DFT results

Task: estimate the PBEsol on HSE06 bands + spin-orbit coupling result for tetragonal Al₂PAs (space group P-4m2).
Answer: hole drift mobility μp (⊥ c, T = 300 K) 168.1 cm² V⁻¹ s⁻¹ and average μh normal to the stress axis at 300 K 168.1 cm² V⁻¹ s⁻¹

Task: estimate the PBEsol on HSE06 bands + spin-orbit coupling result for tetragonal Zn₂STe (space group P-4m2) (remark: doubtful).
Answer: hole drift mobility μp (⊥ c, T = 300 K) 192.3 cm² V⁻¹ s⁻¹, μh,c (300 K) 92.58 cm² V⁻¹ s⁻¹, hole mobility parallel to the applied stress at 300 K 92.58 cm² V⁻¹ s⁻¹ and average μh normal to the stress axis at 300 K 192.3 cm² V⁻¹ s⁻¹

Q: What does PBEsol on HSE06 bands + spin-orbit coupling give for rhombohedral indium aluminum nitride (InAlN₂) (space group R3m)?
A: The hole drift mobility μp (⊥ c, T = 300 K) is 71.30 cm² V⁻¹ s⁻¹, the μh,c (300 K) is 13.96 cm² V⁻¹ s⁻¹, the mean mobility of holes parallel to the strained plane at 300 K is 42.63 cm² V⁻¹ s⁻¹ and the μp normal to the strained plane at 300 K is 71.30 cm² V⁻¹ s⁻¹.

Task: estimate the PBEsol on HSE06 bands + spin-orbit coupling result for tetragonal indium aluminum nitride (In₂AlN₃) (space group I-4m2).
Answer: hole drift mobility μp (⊥ c, T = 300 K) 80.89 cm² V⁻¹ s⁻¹, μh,c (300 K) 73.59 cm² V⁻¹ s⁻¹, mean mobility of holes parallel to the strained plane at 300 K 80.89 cm² V⁻¹ s⁻¹ and μp normal to the strained plane at 300 K 73.59 cm² V⁻¹ s⁻¹

Task: estimate the PBEsol on HSE06 bands + spin-orbit coupling result for tetragonal silver aluminum selenide (AgAlSe₂) (space group P-4m2).
Answer: hole drift mobility μp (⊥ c, T = 300 K) 40.70 cm² V⁻¹ s⁻¹, μh,c (300 K) 45.09 cm² V⁻¹ s⁻¹, mean mobility of holes parallel to the strained plane at 300 K 40.70 cm² V⁻¹ s⁻¹ and μp normal to the strained plane at 300 K 45.09 cm² V⁻¹ s⁻¹

Q: What does PBEsol on HSE06 bands + spin-orbit coupling give for tetragonal GaB₂N₂P (space group I-4m2)?
A: The hole drift mobility μp (⊥ c, T = 300 K) is 228.3 cm² V⁻¹ s⁻¹, the μh,c (300 K) is 131.9 cm² V⁻¹ s⁻¹, the mean mobility of holes parallel to the strained plane at 300 K is 180.1 cm² V⁻¹ s⁻¹ and the μp normal to the strained plane at 300 K is 228.3 cm² V⁻¹ s⁻¹.

Task: estimate the PBEsol on HSE06 bands + spin-orbit coupling result for tetragonal Al₂GaPAs₂ (space group I-4m2).
Answer: hole drift mobility μp (⊥ c, T = 300 K) 266.6 cm² V⁻¹ s⁻¹, μh,c (300 K) 204.6 cm² V⁻¹ s⁻¹, mean mobility of holes parallel to the strained plane at 300 K 266.6 cm² V⁻¹ s⁻¹ and μp normal to the strained plane at 300 K 204.6 cm² V⁻¹ s⁻¹

Task: estimate the PBEsol on HSE06 bands + spin-orbit coupling result for trigonal Se (space group P3₁21).
Answer: hole drift mobility μp (⊥ c, T = 300 K) 28.54 cm² V⁻¹ s⁻¹, μh,c (300 K) 85.78 cm² V⁻¹ s⁻¹, mean mobility of holes parallel to the strained plane at 300 K 28.54 cm² V⁻¹ s⁻¹ and μp normal to the strained plane at 300 K 85.78 cm² V⁻¹ s⁻¹
Experimentally, it has a hole mobility of 5 cm²/(V s) (trigonal, approximate value), a hole mobility of 28 cm²/(V s) (single crystal, along c, 300 K, magnetoconductivity up to 30 kG) and a hole mobility of 5 cm²/(V s) (metallic).

Q: What does PBEsol on HSE06 bands + spin-orbit coupling give for rhombohedral ZnMgSeTe (space group R3m) (remark: doubtful)?
A: The hole drift mobility μp (⊥ c, T = 300 K) is 156.3 cm² V⁻¹ s⁻¹, the μh,c (300 K) is 12.40 cm² V⁻¹ s⁻¹, the mean mobility of holes parallel to the strained plane at 300 K is 156.3 cm² V⁻¹ s⁻¹ and the μp normal to the strained plane at 300 K is 12.40 cm² V⁻¹ s⁻¹.

Q: What does PBEsol on HSE06 bands + spin-orbit coupling give for tetragonal SnGeSi₆ (space group P-42m) (remark: doubtful)?
A: The hole drift mobility μp (⊥ c, T = 300 K) is 2272 cm² V⁻¹ s⁻¹, the μh,c (300 K) is 1970 cm² V⁻¹ s⁻¹, the mean mobility of holes parallel to the strained plane at 300 K is 2272 cm² V⁻¹ s⁻¹ and the μp normal to the strained plane at 300 K is 1970 cm² V⁻¹ s⁻¹.

Q: What does PBEsol on HSE06 bands + spin-orbit coupling give for tetragonal tantalum nitride (TaN) (space group I4₁md)?
A: The hole drift mobility μp (⊥ c, T = 300 K) is 6021 cm² V⁻¹ s⁻¹, the μh,c (300 K) is 2842 cm² V⁻¹ s⁻¹, the mean mobility of holes parallel to the strained plane at 300 K is 6021 cm² V⁻¹ s⁻¹ and the μp normal to the strained plane at 300 K is 2842 cm² V⁻¹ s⁻¹.

Q: What does PBEsol on HSE06 bands + spin-orbit coupling give for trigonal cadmium zinc sulfide (CdZnS₂) (space group P3m1)?
A: The hole drift mobility μp (⊥ c, T = 300 K) is 28.68 cm² V⁻¹ s⁻¹, the μh,c (300 K) is 19.05 cm² V⁻¹ s⁻¹, the mean mobility of holes parallel to the strained plane at 300 K is 28.68 cm² V⁻¹ s⁻¹ and the μp normal to the strained plane at 300 K is 19.05 cm² V⁻¹ s⁻¹.

Q: What does PBEsol on HSE06 bands + spin-orbit coupling give for trigonal AlGaTeS (space group P3m1)?
A: The hole drift mobility μp (⊥ c, T = 300 K) is 278.1 cm² V⁻¹ s⁻¹, the μh,c (300 K) is 0.397 cm² V⁻¹ s⁻¹, the mean mobility of holes parallel to the strained plane at 300 K is 278.1 cm² V⁻¹ s⁻¹ and the μp normal to the strained plane at 300 K is 0.397 cm² V⁻¹ s⁻¹.

Q: What does PBEsol on HSE06 bands + spin-orbit coupling give for tetragonal magnesium zinc nitride (Mg₂ZnN₂) (space group I4/mmm)?
A: The hole drift mobility μp (⊥ c, T = 300 K) is 31.21 cm² V⁻¹ s⁻¹, the μh,c (300 K) is 21.51 cm² V⁻¹ s⁻¹, the mean mobility of holes parallel to the strained plane at 300 K is 26.36 cm² V⁻¹ s⁻¹ and the μp normal to the strained plane at 300 K is 31.21 cm² V⁻¹ s⁻¹.

Task: estimate the PBEsol on HSE06 bands + spin-orbit coupling result for tetragonal GeSi₇ (space group I-42m) (remark: doubtful).
Answer: hole drift mobility μp (⊥ c, T = 300 K) 756.9 cm² V⁻¹ s⁻¹, μh,c (300 K) 760.7 cm² V⁻¹ s⁻¹, mean mobility of holes parallel to the strained plane at 300 K 756.9 cm² V⁻¹ s⁻¹ and μp normal to the strained plane at 300 K 760.7 cm² V⁻¹ s⁻¹

Q: What does PBEsol on HSE06 bands + spin-orbit coupling give for trigonal hafnium zirconium sulfide (HfZrS₄) (space group P-3m1) (remark: doubtful)?
A: The hole drift mobility μp (⊥ c, T = 300 K) is 9.841 cm² V⁻¹ s⁻¹.

Q: What does PBEsol on HSE06 bands + spin-orbit coupling give for rhombohedral GaBAs₂ (space group R3m) (remark: doubtful: the result may have an error that comes from the set-up or the analysis)?
A: The hole drift mobility μp (⊥ c, T = 300 K) is 1258 cm² V⁻¹ s⁻¹, the μh,c (300 K) is 448.0 cm² V⁻¹ s⁻¹, the mean mobility of holes parallel to the strained plane at 300 K is 853.2 cm² V⁻¹ s⁻¹ and the μp normal to the strained plane at 300 K is 1258 cm² V⁻¹ s⁻¹.

Task: estimate the PBEsol on HSE06 bands + spin-orbit coupling result for rhombohedral beryllium zinc selenide (BeZnSe₂) (space group R3m) (remark: doubtful).
Answer: hole drift mobility μp (⊥ c, T = 300 K) 161.9 cm² V⁻¹ s⁻¹, μh,c (300 K) 54.51 cm² V⁻¹ s⁻¹, hole mobility parallel to the applied stress at 300 K 54.51 cm² V⁻¹ s⁻¹ and average μh normal to the stress axis at 300 K 161.9 cm² V⁻¹ s⁻¹

Q: What does PBEsol on HSE06 bands + spin-orbit coupling give for hexagonal zinc telluride (ZnTe) (space group P6₄22)?
A: The hole drift mobility μp (⊥ c, T = 300 K) is 56.70 cm² V⁻¹ s⁻¹, the μh,c (300 K) is 378.8 cm² V⁻¹ s⁻¹, the hole mobility parallel to the applied stress at 300 K is 56.70 cm² V⁻¹ s⁻¹ and the average μh normal to the stress axis at 300 K is 217.7 cm² V⁻¹ s⁻¹.
As measured, ZnTe (zinc blende, F-43m) has a hole mobility of 100 cm²/(V s) (approximate).

Task: estimate the PBEsol on HSE06 bands + spin-orbit coupling result for rhombohedral indium sulfide (InS) (space group R-3m) (remark: doubtful).
Answer: hole drift mobility μp (⊥ c, T = 300 K) 22.58 cm² V⁻¹ s⁻¹, μh,c (300 K) 177.0 cm² V⁻¹ s⁻¹, mean mobility of holes parallel to the strained plane at 300 K 22.58 cm² V⁻¹ s⁻¹ and μp normal to the strained plane at 300 K 177.0 cm² V⁻¹ s⁻¹

Q: What does PBEsol on HSE06 bands + spin-orbit coupling give for rhombohedral indium gallium nitride (InGaN₂) (space group R-3m)?
A: The hole drift mobility μp (⊥ c, T = 300 K) is 57.31 cm² V⁻¹ s⁻¹, the μh,c (300 K) is 106.0 cm² V⁻¹ s⁻¹, the mean mobility of holes parallel to the strained plane at 300 K is 81.66 cm² V⁻¹ s⁻¹ and the μp normal to the strained plane at 300 K is 57.31 cm² V⁻¹ s⁻¹.

Task: estimate the PBEsol on HSE06 bands + spin-orbit coupling result for trigonal GaBP₂ (space group P3m1).
Answer: hole drift mobility μp (⊥ c, T = 300 K) 803.3 cm² V⁻¹ s⁻¹, μh,c (300 K) 416.1 cm² V⁻¹ s⁻¹, mean mobility of holes parallel to the strained plane at 300 K 609.7 cm² V⁻¹ s⁻¹ and μp normal to the strained plane at 300 K 803.3 cm² V⁻¹ s⁻¹

Q: What does PBEsol on HSE06 bands + spin-orbit coupling give for trigonal indium gallium aluminum arsenide (InGaAlAs₃) (space group P3m1)?
A: The hole drift mobility μp (⊥ c, T = 300 K) is 498.0 cm² V⁻¹ s⁻¹, the μh,c (300 K) is 88.26 cm² V⁻¹ s⁻¹, the hole mobility parallel to the applied stress at 300 K is 88.26 cm² V⁻¹ s⁻¹ and the average μh normal to the stress axis at 300 K is 498.0 cm² V⁻¹ s⁻¹.

Q: What does PBEsol on HSE06 bands + spin-orbit coupling give for tetragonal magnesium zirconium nitride (MgZrN₂) (space group I4₁/amd)?
A: The hole drift mobility μp (⊥ c, T = 300 K) is 162.8 cm² V⁻¹ s⁻¹, the μh,c (300 K) is 137.5 cm² V⁻¹ s⁻¹, the mean mobility of holes parallel to the strained plane at 300 K is 162.8 cm² V⁻¹ s⁻¹ and the μp normal to the strained plane at 300 K is 137.5 cm² V⁻¹ s⁻¹.

Q: What does PBEsol on HSE06 bands + spin-orbit coupling give for tetragonal B₄P₂AsSb (space group P-4m2) (remark: doubtful)?
A: The hole drift mobility μp (⊥ c, T = 300 K) is 4268 cm² V⁻¹ s⁻¹, the μh,c (300 K) is 4469 cm² V⁻¹ s⁻¹, the hole mobility parallel to the applied stress at 300 K is 4469 cm² V⁻¹ s⁻¹ and the average μh normal to the stress axis at 300 K is 4268 cm² V⁻¹ s⁻¹.

Task: estimate the PBEsol on HSE06 bands + spin-orbit coupling result for trigonal scandium indium aluminum nitride (ScInAlN₃) (space group P3m1).
Answer: hole drift mobility μp (⊥ c, T = 300 K) 45.69 cm² V⁻¹ s⁻¹, μh,c (300 K) 167.5 cm² V⁻¹ s⁻¹, mean mobility of holes parallel to the strained plane at 300 K 45.69 cm² V⁻¹ s⁻¹ and μp normal to the strained plane at 300 K 167.5 cm² V⁻¹ s⁻¹

Task: estimate the PBEsol on HSE06 bands + spin-orbit coupling result for tetragonal Be₂SSe (space group P-4m2) (remark: doubtful).
Answer: hole drift mobility μp (⊥ c, T = 300 K) 242.8 cm² V⁻¹ s⁻¹, μh,c (300 K) 198.2 cm² V⁻¹ s⁻¹, hole mobility parallel to the applied stress at 300 K 242.8 cm² V⁻¹ s⁻¹ and average μh normal to the stress axis at 300 K 220.5 cm² V⁻¹ s⁻¹

Task: estimate the PBEsol on HSE06 bands + spin-orbit coupling result for trigonal Ge₂Si (space group P3m1) (remark: doubtful).
Answer: hole drift mobility μp (⊥ c, T = 300 K) 2250 cm² V⁻¹ s⁻¹, μh,c (300 K) 1215 cm² V⁻¹ s⁻¹, mean mobility of holes parallel to the strained plane at 300 K 2250 cm² V⁻¹ s⁻¹ and μp normal to the strained plane at 300 K 1215 cm² V⁻¹ s⁻¹

Task: estimate the PBEsol on HSE06 bands + spin-orbit coupling result for GaAl2N3 (space group I4/mmm).
Answer: hole drift mobility μp (⊥ c, T = 300 K) 126.5 cm² V⁻¹ s⁻¹, μh,c (300 K) 173.4 cm² V⁻¹ s⁻¹, mean mobility of holes parallel to the strained plane at 300 K 126.5 cm² V⁻¹ s⁻¹ and μp normal to the strained plane at 300 K 173.4 cm² V⁻¹ s⁻¹

Q: What does PBEsol on HSE06 bands + spin-orbit coupling give for rhombohedral calcium zirconium nitride (CaZrN₂) (space group R-3m) (remark: doubtful)?
A: The hole drift mobility μp (⊥ c, T = 300 K) is 191.9 cm² V⁻¹ s⁻¹, the μh,c (300 K) is 98.66 cm² V⁻¹ s⁻¹, the mean mobility of holes parallel to the strained plane at 300 K is 191.9 cm² V⁻¹ s⁻¹ and the μp normal to the strained plane at 300 K is 98.66 cm² V⁻¹ s⁻¹.

Task: estimate the PBEsol on HSE06 bands + spin-orbit coupling result for 3R-InAgO₂.
Answer: hole drift mobility μp (⊥ c, T = 300 K) 17.78 cm² V⁻¹ s⁻¹, μh,c (300 K) 14.16 cm² V⁻¹ s⁻¹, mean mobility of holes parallel to the strained plane at 300 K 15.97 cm² V⁻¹ s⁻¹ and μp normal to the strained plane at 300 K 17.78 cm² V⁻¹ s⁻¹

Q: What does PBEsol on HSE06 bands + spin-orbit coupling give for tetragonal Al₂GaP₂As (space group I-4m2)?
A: The hole drift mobility μp (⊥ c, T = 300 K) is 187.6 cm² V⁻¹ s⁻¹, the μh,c (300 K) is 169.5 cm² V⁻¹ s⁻¹, the mean mobility of holes parallel to the strained plane at 300 K is 187.6 cm² V⁻¹ s⁻¹ and the μp normal to the strained plane at 300 K is 169.5 cm² V⁻¹ s⁻¹.